Calculated properties

Calculations on orthorhombic PdS2 with HSE06 hybrid DFT yield a calculated least direct gap of 1.74 eV and a calculated band gap with spin-orbit coupling of 0.86 eV. Experimentally, it has a band gap of 0.7 eV.